Computed values

| Crystal | Space group | System | Functional | Remark | Result | experiment |
|---|---|---|---|---|---|---|
| LaLuO$_{3}$ | P2$_{1}$/m | under biaxial strain of -1.2% in the (100) plane | DFT-PBEsol | - | longest distance from O to its first shell of neighbours 2.573 Å; strain normal to the (100) plane 1.358 % | - |
| SbAlO$_{3}$ | P4mm | at 2 GPa | rev-vdW-DF2 | - | lattice constant a 3.584 Å; lattice constant c 4.410 Å; density 5.767 g/cm³; mean distance to the nearest neighbour 1.907 Å; shortest distance from O to its first shell of neighbours 1.766 Å; longest distance from O to its first shell of neighbours 1.876 Å | - |
| VOCl | - | two-dimensional (2D) nanosheet, biaxial strain ε$_{∥}$ = +2% | SevenNet-l3i5 (machine-learned potential) | - | energy relative to the unstrained cell 6.717 meV/atom; mean in-plane stress, positive in tension 2.423 N/m | - |
| cubic inverse perovskite Ca$_{3}$SiO | - | - | DFT (LDA) | - | lowest optical phonon at the zone centre (negative if imaginary) 139.4 cm⁻¹ | - |
| Cs2TiCl6 | Fm-3m | - | DFT-PBE | doubtful | hole mass (harmonic mean over directions) 2.597 m_e | - |
| ZnTe$_{2}$O$_{5}$ | Pbcn | - | MACE-MPA-0 (machine-learned potential) | without LO-TO splitting | top optical phonon 751 cm-1 | - |
| KTiS2 | R-3m | +1.5% biaxial strain in the (11-20) plane | DFT-PBEsol | - | density of states within about 0.2 eV of the Fermi level 0.463 states/eV per atom; mean Fermi velocity 1.935 10⁵ m/s; spin polarisation near the Fermi level 58.06 %; largest spin moment on one atom 0.829 μB | - |
| La$_{2}$YLuO$_{6}$ | P3m1 | - | MACE-MPA-0 (machine-learned potential) | - | volume 14.9 Å³/atom | - |
| MgAgAs-type LuPtSb | - | - | DFT-PBEsol | - | lowest optical phonon at the zone centre (negative if imaginary) 139.7 cm⁻¹ | - |
| Sn$_{2}$GeSi$_{5}$ | P$\bar{4}$2m | - | DFT (LDA) | without LO-TO splitting | top optical phonon 445 cm-1 | - |
| WC-type NbN | P$\bar{6}$m2 | uniaxially strained by +2% along [0001] | PET-MAD-S 1.6 (machine-learned potential) | - | energy relative to the unstrained cell 8.054 meV/atom; uniaxial stress, positive in tension 12.13 GPa | - |
| InB$_{2}$N$_{3}$ | C2/m | - | rev-vdW-DF2 | doubtful: the cells may differ in a second way, such as a distortion that only some of them made, so their differences needn't come from the stated change | energy of formation -0.48 eV/atom | - |
| InAl3PAs3 | Pm | - | PBE+D4 | - | hole mass (harmonic mean over directions) 0.238 m_e | - |
| rock-salt AgCl | Fm$\bar{3}$m | NaCl-type starting structure | TASK | - | computed band gap 2.43 eV | band gap = 3.25 eV (NaCl structure, indirect, at low temperature) |
| W | Im$\bar{3}$m | - | LAK | - | density of states within about 0.2 eV of the Fermi level 0.348 states/eV per atom; mean Fermi velocity 8.696 10⁵ m/s; shear modulus (Hill average) 152.5 GPa; Young's modulus (Hill average) 392.6 GPa; elastic constant C11 538.9 GPa; elastic constant C12 192.4 GPa | shear modulus = 152 GPa (bcc), Young's modulus = 407 GPa (wire), C11 = 517 GPa (bcc, single crystal), C12 = 205.8 GPa (single crystal, 293 K, ultrasonic) |
| Ge$_{2}$Ga$_{2}$Te$_{5}$ | P$\bar{3}$m1 | - | LAK | doubtful: it includes the strain energy of another functional's geometry | energy of formation -0.01 eV/atom | - |
| In$_{3}$Ag$_{5}$O$_{4}$ | C2/m | at 2 GPa | PET-OMAD-S (machine-learned potential) | - | volume 18.4 Å³/atom | - |
| Sr2GaVO6 | Fm-3m | - | DFT-PBEsol | - | volume 11.3 Å³/atom | - |
| Sc2B3N5 | R3m | - | DFT-PBEsol | - | volume 8.8 Å³/atom | - |
| SnC | R$\bar{3}$m | - | DFT-PBE | - | lowest optical phonon at the zone centre (negative if imaginary) 81.48 cm⁻¹ | - |
| PtGe | P6$_{3}$/mmc | - | DFT (LDA) | - | volume 16.6 Å³/atom | PtGe (Pnma): volume = 16.08 Å³/atom (diffraction) |
| Fe$_{2}$PtNi$_{5}$ | P4/mmm | - | DFT-r2SCAN | - | computed band gap 0.00 eV | - |
| epsilon-InSe | P$\bar{6}$m2 | - | DFT (LDA) | - | shear modulus (Hill average) 15.41 GPa; Young's modulus (Hill average) 39.32 GPa; elastic constant C11 70.50 GPa; elastic constant C12 24.36 GPa; elastic constant C13 15.32 GPa; elastic constant C33 33.56 GPa | - |
| Pb$_{3}$ZrTi$_{2}$O$_{9}$ | Pm | uniaxially strained by -1.5% along [010] | DFT-r2SCAN | - | volume 13.6 Å³/atom | - |